## ordered Hf₀.₅Zr₀.₅TaGe [I4mm, #107]
PBEsol results
incompressibility: 165 GPa

## cotunnite (lead dichloride) [Pnma, #62], at 4 gigapascals
PET-OMAD-S (machine-learned potential) results
incompressibility: 54 GPa
expt.: PbCl2 (Pnma) at ambient pressure: bulk modulus 34 GPa

## ordered YCoSi₀.₅Ge₀.₅ [Imma, #74]
HSE06 results
incompressibility: 96 GPa

## GaAl₂BAs₄ [Pmm2, #25]
PET-OMat-S (machine-learned potential) results
incompressibility: 74 GPa

## BaPbTe₂ [R3̄m, #166]
PBEsol results
incompressibility: 38 GPa

## ordered Mg₀.₅Hg₀.₅PbTe₂ [P2/m, #10]
r2SCAN results
incompressibility: 45 GPa

## Hf₆Nb₂MoIn₃ [Cmmm, #65]
PBEsol results
incompressibility: 123 GPa

## VNb [Cmmm]
PET-OMAD-S (machine-learned potential) results
incompressibility: 155 GPa
expt.: VNb (alloy, Im-3m): bulk modulus 153.8 GPa (from elastic constants measured by in-situ neutron diffraction)

## ordered Ga₀.₅Al₀.₅P₀.₅Sb₀.₅ [Pmc2₁, #26]
HSE06 results
incompressibility: 69 GPa

## IrIn₂ [Fm3̄m, #225]
LDA results
incompressibility: 133 GPa

## TaRhFe [P6₃/mmc, #194]
PBEsol results
incompressibility: 273 GPa

## Ti₃Nb₃Al₂C₄ [P3̄m1, #164]
PET-MAD-S 1.6 (machine-learned potential) results
incompressibility: 176 GPa